crystal, space group, case, functional, remark, result, experiment
Ge5Si, P-3m1, -3% biaxial strain in the (0001) plane, DFT-PBEsol, -, lowest zone-center optical phonon frequency (negative if imaginary) 37.75 cm⁻¹, -
wurtzite gallium arsenide, -, +3.6% uniaxial strain along [0001], AM05, without LO-TO splitting, maximum zone-center phonon frequency (no LO-TO splitting) 262 cm⁻¹, "GaAs (P63mc): highest zone-centre phonon = 267 cm⁻¹ (nanostructure, Raman scattering at room temperature)"
hexagonal cesium magnesium chloride, -, "-4.5% biaxial strain in the (0001) plane, other dimensions held", DFT (LDA), -, lowest zone-center optical phonon frequency (negative if imaginary) 53.77 cm⁻¹, -
B2 FeRh, Pm-3m, -, DFT-PBEsol, -, average DOS within approximately ±0.2 eV of the Fermi level 1.010 states/eV per atom; avg. Fermi velocity vF 3.034 10⁵ m/s; near-EF spin polarization -75.41 %; Hill shear modulus 85.83 GPa; Hill Young's modulus EH 228.4 GPa; elastic stiffness c11 289.8 GPa, Young's modulus = 170 GPa (measured Young's modulus)
Hf2ZrTiS8, P2/m, -, PBE+D3(BJ), without LO-TO splitting, maximum zone-center phonon frequency (no LO-TO splitting) 338 cm⁻¹, -
cobalt chloride, -, 2D sheet, DFT-HSE06, -, E_vac − E_VBM 8.20 eV, -
PbZn5S6, P3m1, on the lattice of HgZn5S6, DFT-PBEsol, -, hole effective mass mh* harmonically averaged over directions 0.687 m_0, -
K2CuNbO4, P-6m2, -, DFT-PBE, -, average DOS within approximately ±0.2 eV of the Fermi level 0.185 states/eV per atom, -
W3Ag, P2/m, -, DFT-PBE, -, minimum first-shell distance around W 2.701 Å; longest W–X distance (X = first-shell neighbor) 3.366 Å, -
ordered ZnSe0.75Te0.25, Cm, +3% uniaxial strain along [010], DFT (LDA), -, E_strain 5.049 meV per atom; uniaxial normal stress (compression negative) 2.306 GPa, -
Ni4GeSi3, P21, at 6 GPa, DFT-PBEsol, -, average DOS within approximately ±0.4 eV of the Fermi level 0.268 states/eV per atom, -
CdSiN2, R3m, at 8 GPa, PBE+D3, -, lowest zone-center optical phonon frequency (negative if imaginary) 101.8 cm⁻¹, -
diplatinum silicide, Fm-3m, -, DFT-PBE, -, a-axis lattice constant 5.740 Å; calculated density 14.69 g/cc; average nearest-neighbor distance ⟨dNN⟩ 2.486 Å, "Pt2Si (α, ZrH2 type, I4/mmm): density = 15.196 g/cm³ (at 34 at.% Si, X-ray density)"
BaCaZr2O6, Amm2, -, DFT-PBE, doubtful, hole effective mass mh* harmonically averaged over directions 1.880 m_0, -
Sn4C3Ge, Amm2, -, DFT-PBEsol, -, mean atomic volume 18.7 Å³ per atom, -
CrFeO3, R32, -, PET-OMat-S (machine-learned potential), -, elastic stiffness c44 100.8 GPa; isotropic Poisson ratio (VRH) 0.291; polycrystalline longitudinal sound velocity 8.014 km/s; shear sound speed (polycrystalline) 4.351 km/s; θD^el 661.1 K, -